Simulation summary

PBEsol gives ScAg2 (I4/mmm) a single-crystal elastic constant C13 of 74.78 GPa, a single-crystal elastic constant C33 of 182.9 GPa, a single-crystal elastic constant C44 of 55.67 GPa and a ν (Hill average) of 0.328.

PBEsol gives NiAs-type palladium monotelluride a single-crystal elastic constant C13 of 86.07 GPa, a single-crystal elastic constant C33 of 174.1 GPa, a single-crystal elastic constant C44 of 21.27 GPa, a ν (Hill average) of 0.405, a longitudinal sound speed in the polycrystalline material of 4.010 km/s and a polycrystalline shear wave velocity of 1.603 km/s.

PBEsol gives Ga2BP3 (P3m1) a single-crystal elastic constant C13 of 48.30 GPa, a single-crystal elastic constant C33 of 239.7 GPa, a single-crystal elastic constant C44 of 59.42 GPa, a ν (Hill average) of 0.233, an empirical-model Hv of 9.858 GPa and a longitudinal sound speed in the polycrystalline material of 6.910 km/s.

PBEsol gives AlInScN3 (P3m1) a single-crystal elastic constant C13 of 99.46 GPa, a single-crystal elastic constant C33 of 438.9 GPa, a single-crystal elastic constant C44 of 113.1 GPa, a ν (Hill average) of 0.248, a longitudinal sound speed in the polycrystalline material of 8.058 km/s and a polycrystalline shear wave velocity of 4.663 km/s.

PBEsol gives PdSiGe (I-4m2) a single-crystal elastic constant C13 of 90.10 GPa, a single-crystal elastic constant C33 of 136.7 GPa, a single-crystal elastic constant C44 of 5.45 GPa, an orientationally averaged unscreened plasma frequency of 7.096 eV, an intraband plasma energy for polarisation parallel to the basal plane of 7.066 eV and a ħω_p,c of 7.156 eV.

PBEsol predicts that Zn2STe (P-4m2) (+3.6% biaxial strain in the (001) plane) has a single-crystal elastic constant C13 of 44.29 GPa, a single-crystal elastic constant C33 of 65.88 GPa, a single-crystal elastic constant C44 of 36.45 GPa, a strain energy per atom of 12.79 meV atom⁻¹, an avg. in-plane stress (+ = tension) of 2.537 GPa and a ν (Hill average) of 0.288.

r2SCAN predicts that In2CuAu (P-3m1) has a single-crystal elastic constant C13 of 70.19 GPa, a single-crystal elastic constant C33 of 139.3 GPa, a single-crystal elastic constant C44 of 34.69 GPa, an orientationally averaged unscreened plasma frequency of 8.223 eV, an intraband plasma energy for polarisation parallel to the basal plane of 8.418 eV and a ħω_p,c of 7.818 eV.

PBEsol gives MgPb2S3 (P-3m1) a single-crystal elastic constant C13 of 49.75 GPa, a single-crystal elastic constant C33 of 104.8 GPa, a single-crystal elastic constant C44 of 45.85 GPa, a ν (Hill average) of 0.285, a longitudinal sound speed in the polycrystalline material of 4.105 km/s and a polycrystalline shear wave velocity of 2.250 km/s.

PBEsol predicts that Pt2AgTi (P-6m2) has a single-crystal elastic constant C13 of 134.6 GPa, a single-crystal elastic constant C33 of 291.2 GPa, a single-crystal elastic constant C44 of 38.73 GPa, an orientationally averaged unscreened plasma frequency of 5.984 eV, an intraband plasma energy for polarisation parallel to the basal plane of 7.096 eV and a ħω_p,c of 2.590 eV.

PBEsol predicts that hcp yttrium has a single-crystal elastic constant C13 of 23.67 GPa, a single-crystal elastic constant C33 of 85.04 GPa, a single-crystal elastic constant C44 of 26.92 GPa, a ν (Hill average) of 0.236, a longitudinal sound speed in the polycrystalline material of 4.076 km/s and a polycrystalline shear wave velocity of 2.394 km/s. Experimentally, it has a C13 of 21 GPa (hcp, single crystal, 300 K), a C33 of 76.9 GPa (hexagonal, single crystal, 298 K, adiabatic), a C44 of 24.3 GPa (hcp, 300 K), a Poisson's ratio of 0.27 (α), a longitudinal speed of sound of 4.38 km/s and a transverse speed of sound of 2.4 km/s.

rev-vdW-DF2 predicts that Ge2STe (R3m) has a single-crystal elastic constant C13 of 23.74 GPa, a single-crystal elastic constant C33 of 40.38 GPa, a single-crystal elastic constant C44 of 31.37 GPa, a ν (Hill average) of 0.240, a longitudinal sound speed in the polycrystalline material of 3.690 km/s and a polycrystalline shear wave velocity of 2.159 km/s.

r2SCAN predicts that WGeV (I4mm) has a single-crystal elastic constant C13 of 164.5 GPa, a single-crystal elastic constant C33 of 390.7 GPa, a single-crystal elastic constant C44 of 63.17 GPa, a ν (Hill average) of 0.338, a longitudinal sound speed in the polycrystalline material of 5.269 km/s and a polycrystalline shear wave velocity of 2.605 km/s.

PBEsol gives wurtzite zinc monoxide (P6_3mc) (at 4 GPa) a single-crystal elastic constant C13 of 132.3 GPa, a single-crystal elastic constant C33 of 229.2 GPa, a single-crystal elastic constant C44 of 32.33 GPa, a ν (Hill average) of 0.398, a longitudinal sound speed in the polycrystalline material of 6.015 km/s and a polycrystalline shear wave velocity of 2.475 km/s. In the lab, ZnO (P63mc) at ambient pressure shows a C13 of 105.1 GPa (single crystal, 300 K), a longitudinal speed of sound of 6350 m/s and a transverse speed of sound of 2.73 km/s (303 K). In the lab, ZnO (hexagonal, P63mc) at ambient pressure shows a C44 of 42.47 GPa (single crystal, 298 K). In the lab, ZnO (zincite, P63mc) at ambient pressure shows a C33 of 210.9 GPa (single crystal, 298 K) and a Poisson's ratio of 0.357 (polycrystal, 298 K, 99% dense, ultrasonic interferometry).

r2SCAN predicts that Cu2RhIr (P3m1) has a single-crystal elastic constant C13 of 135.8 GPa, a single-crystal elastic constant C33 of 361.5 GPa, a single-crystal elastic constant C44 of 73.82 GPa, an orientationally averaged unscreened plasma frequency of 5.949 eV, an intraband plasma energy for polarisation parallel to the basal plane of 6.211 eV and a ħω_p,c of 5.387 eV.

PBEsol gives YKSe2 (R-3m) a single-crystal elastic constant C13 of 22.52 GPa, a single-crystal elastic constant C33 of 64.09 GPa, a single-crystal elastic constant C44 of 25.20 GPa, a ν (Hill average) of 0.238, a longitudinal sound speed in the polycrystalline material of 4.156 km/s and a polycrystalline shear wave velocity of 2.437 km/s.

PBEsol predicts that ZnCdTe2 (P3m1) has a single-crystal elastic constant C13 of 28.32 GPa, a single-crystal elastic constant C33 of 86.75 GPa, a single-crystal elastic constant C44 of 14.71 GPa, a ν (Hill average) of 0.326, a longitudinal sound speed in the polycrystalline material of 3.425 km/s and a polycrystalline shear wave velocity of 1.739 km/s.